Q: What does r²SCAN give for the (001) surface of B<sub>12</sub>Pu (Fm-3m) (3.7 Å film)?
A: The net magnetic moment is 0.33 μB per atom.

Q: What does PBEsol give for Co<sub>4</sub>Ni<sub>3</sub>RhRu<sub>4</sub> (Fmm2)?
A: The net magnetic moment is 0.61 μB per atom.

Task: estimate the PBEsol+SOC result for the (001) surface of Ce<sub>2</sub>Ni<sub>2</sub>Sn (Immm) (7.7 Å film).
Answer: net magnetic moment 0.25 μB per atom

Experimentally, Ba2CoLa2O12Te2 (R-3) has a saturation moment per atom of 0.1105 μB (powder, in a saturating field, 1.3 K, pulsed-field magnetisation).
Q: What does PBEsol give for Ba<sub>2</sub>CoLa<sub>2</sub>O<sub>12</sub>Te<sub>2</sub> (R-3)?
A: The net magnetic moment is 0.16 μB per atom.

Q: What does r²SCAN give for the (10-10) surface of F<sub>6</sub>GaNi (R-3) (4.2 Å film) (remark: doubtful)?
A: The net magnetic moment is 0.29 μB per atom.

Q: What does HSEsol give for ErPt (Pnma)?
A: The net magnetic moment is 1.55 μB per atom.

Task: estimate the r²SCAN result for the (10-10) surface of Co<sub>2</sub>Ru<sub>3</sub> (P-3m1) (6.8 Å film).
Answer: net magnetic moment 0.89 μB per atom

Task: estimate the PBEsol+SOC result for the (10-10) surface of Co<sub>3</sub>SiU<sub>2</sub> (P6<sub>3</sub>/mmc) (8.7 Å film).
Answer: net magnetic moment 0.19 μB per atom

Task: estimate the PBEsol result for Fe<sub>5</sub>Sn (P-3m1).
Answer: net magnetic moment 1.86 μB per atom

Q: What does r²SCAN give for Ir2MnTe6 (C2/m)?
A: The net magnetic moment is 0.34 μB per atom.

Task: estimate the r²SCAN result for the (11-20) surface of Rh2Co5Ni (R3m) (5.1 Å film).
Answer: net magnetic moment 1.56 μB per atom

Q: What does HSE06 give for the (10-10) surface of Al<sub>2</sub>Ir<sub>3</sub>Mn (P-3m1) (14.7 Å film)?
A: The net magnetic moment is 0.74 μB per atom.

Task: estimate the mBEEF result for the (001) surface of CrS<sub>3</sub>Sb (Pnma) (6.3 Å film).
Answer: net magnetic moment 0.60 μB per atom

Q: What does PBEsol give for AgAu<sub>2</sub>CoIn (P3m1)?
A: The net magnetic moment is 0.25 μB per atom.

Q: What does r²SCAN give for Al<sub>6</sub>Fe<sub>3</sub>MnPt<sub>2</sub> (I4mm) (remark: doubtful: it relaxed to a cell whose proportions differ from the given one's by over 8%)?
A: The net magnetic moment is 0.49 μB per atom.

Q: What does r²SCAN give for the (101) surface of Ni<sub>8</sub>Pt (I4/mmm) (12.8 Å film)?
A: The net magnetic moment is 0.72 μB per atom.

Q: What does optB88-vdW give for Co<sub>6</sub>FeNiPd (Cm)?
A: The net magnetic moment is 1.49 μB per atom.

Q: What does PBEsol give for the (10-10) surface of CoIr<sub>5</sub> (P-62m) (16.1 Å film) (remark: not the ground state)?
A: The net magnetic moment is 0.29 μB per atom.

Q: What does PBEsol give for Ag<sub>2</sub>Au<sub>6</sub>Cu<sub>2</sub>Mn (C2/m)?
A: The net magnetic moment is 0.37 μB per atom.

Task: estimate the r²SCAN result for the (010) surface of Li<sub>2</sub>Na<sub>2</sub>NpO<sub>5</sub> (Cm) (4.5 Å film).
Answer: net magnetic moment 0.10 μB per atom

Q: What does HSE06 give for CaMn2Bi2 (P21/m) (remark: not the ground state)?
A: The net magnetic moment is 1.97 μB per atom.

Q: What does LDA give for the (100) surface of Sr2MnO3Cl (P4/nmm) (3.9 Å film)?
A: The net magnetic moment is 0.57 μB per atom.

Task: estimate the r²SCAN result for Ca₃CePd₄ (P4/mmm).
Answer: net magnetic moment 0.10 μB per atom

Q: What does r²SCAN give for the (100) surface of GeLaMn<sub>2</sub>Si (I4mm) (6.0 Å film)?
A: The net magnetic moment is 1.58 μB per atom.

Task: estimate the r²SCAN result for a (10-11) surface slab of Co<sub>2</sub>Ni<sub>2</sub>Pd (about 9 Å thick (on the ordered crystal's own axes), with Cu for the outermost Pd).
Answer: net magnetic moment 1.06 μB per atom

Q: What does HSEsol give for the (0001) surface of D019 Co<sub>3</sub>Pt (P6<sub>3</sub>/mmc) (6.1 Å film)?
A: The net magnetic moment is 1.67 μB per atom.

Measurements on As2CoU (P4/nmm) find a saturation moment per atom of 0.45 μB.
Q: What does PBEsol give for As<sub>2</sub>CoU (P4/nmm)?
A: The net magnetic moment is 0.48 μB per atom.

Q: What does PBEsol+U give for the (11-20) surface of F<sub>6</sub>MnSr (R-3m) (10.7 Å film)?
A: The net magnetic moment is 0.38 μB per atom.

Q: What does BEEF-vdW give for CoCuHfSc (F-43m)?
A: The net magnetic moment is 0.04 μB per atom.

Q: What does LDA give for the (11-20) surface of Co<sub>3</sub>PdPt (R3m) (7.9 Å film)?
A: The net magnetic moment is 1.22 μB per atom.

Q: What does r²SCAN give for CoFe<sub>2</sub>Ir<sub>3</sub>Ti<sub>6</sub> (I4mm)?
A: The net magnetic moment is 0.26 μB per atom.

Q: What does r²SCAN give for the (110) surface of CrH<sub>6</sub>K<sub>3</sub> (Fm-3m) (5.9 Å film)?
A: The net magnetic moment is 0.30 μB per atom.